DFT results

MnGaAl2Sb3Se (R3m) by HSE06 => maximum local magnetic moment 4.47 μB, magnetization 0.00 T, energetic preference for ferromagnetism over the lowest-lying alternative ordering -26 meV per magnetic atom
Cs<sub>4</sub>KNiO<sub>4</sub> (P2<sub>1</sub>/c) by r2SCAN+U (remark: the magnetic order is undecided) => maximum local magnetic moment 1.86 μB, magnetization 0.00 T
NbV<sub>2</sub>O<sub>6</sub> (Pc) by r2SCAN+U => maximum local magnetic moment 1.41 μB, magnetization 0.36 T, energetic preference for ferromagnetism over the lowest-lying alternative ordering 5 meV per magnetic atom
FeNbO<sub>4</sub> (Pmmn) by r2SCAN+U => maximum local magnetic moment 4.00 μB, magnetization 0.00 T, energetic preference for ferromagnetism over the lowest-lying alternative ordering -88 meV per magnetic atom
Gd3PSe3 (Pm-3m) by r2SCAN => maximum local magnetic moment 7.00 μB, magnetization 0.00 T, energetic preference for ferromagnetism over the lowest-lying alternative ordering -4 meV per magnetic atom
Li6NiV2O6F3 (P-31m) by r2SCAN+U => maximum local magnetic moment 1.65 μB, magnetization 0.08 T, energetic preference for ferromagnetism over the lowest-lying alternative ordering -2 meV per magnetic atom
TlMn<sub>2</sub>InTe<sub>4</sub> (Ima2) by r2SCAN+rVV10 => maximum local magnetic moment 4.20 μB, magnetization 0.00 T, energetic preference for ferromagnetism over the lowest-lying alternative ordering -204 meV per magnetic atom
V3N (Cmc21) by r2SCAN (remark: the magnetic order is undecided) => maximum local magnetic moment 0.31 μB, magnetization 0.08 T, magnitude of the spin polarization at the Fermi level 14 %, energetic preference for ferromagnetism over the lowest-lying alternative ordering -1 meV per magnetic atom
L12 CoNi<sub>3</sub> (Pm-3m) by r2SCAN => maximum local magnetic moment 2.02 μB, magnetization 1.16 T, magnitude of the spin polarization at the Fermi level 83 %, energetic preference for ferromagnetism over the lowest-lying alternative ordering 74 meV per magnetic atom [experiment: Co0.25Ni0.75 (alloy, Fm-3m): saturation moment per atom = 0.89 μB; CoNi3 (alloy, Fm-3m): ordered moment = 1.9 μB (for Co, neutron diffuse scattering)]
perovskite CaMnO<sub>3</sub> (Pnma) by r2SCANh => maximum local magnetic moment 2.49 μB, magnetization 0.00 T, energetic preference for ferromagnetism over the lowest-lying alternative ordering -35 meV per magnetic atom [experiment: ordered moment = 2.75 μB (orthorhombic perovskite, for Mn)]
LuVO<sub>3</sub> perovskite by r2SCAN+U => maximum local magnetic moment 1.52 μB, magnetization 0.43 T, energetic preference for ferromagnetism over the lowest-lying alternative ordering 5 meV per magnetic atom [experiment: ordered moment = 1.18 μB (distorted perovskite, for V, 4.2 K, neutron diffraction)]
GdAgTi<sub>2</sub>O<sub>6</sub> (Cmc2<sub>1</sub>) by r2SCAN => maximum local magnetic moment 6.87 μB, magnetization 0.00 T, energetic preference for ferromagnetism over the lowest-lying alternative ordering -1 meV per magnetic atom
UV(BO<sub>3</sub>)<sub>2</sub> (R-3) by r2SCAN+U => maximum local magnetic moment 2.24 μB, magnetization 0.53 T, energetic preference for ferromagnetism over the lowest-lying alternative ordering 9 meV per magnetic atom
GdFe3Al2 (P6/mmm) by r2SCAN => maximum local magnetic moment 7.42 μB, magnetization 0.18 T, magnitude of the spin polarization at the Fermi level 41 %, energetic preference for ferromagnetism over the lowest-lying alternative ordering -122 meV per magnetic atom
La<sub>2</sub>Gd<sub>2</sub>Cu<sub>2</sub>ZrTiO<sub>12</sub> (P2<sub>1</sub>) by r2SCAN+U => maximum local magnetic moment 6.83 μB, magnetization 0.00 T, energetic preference for ferromagnetism over the lowest-lying alternative ordering -71.9 meV per magnetic atom
Mn3NbO8 (P2) by r2SCAN+U (remark: the magnetic order is undecided) => maximum local magnetic moment 3.28 μB, magnetization 0.97 T, magnitude of the spin polarization at the Fermi level 100 %, energetic preference for ferromagnetism over the lowest-lying alternative ordering 5 meV per magnetic atom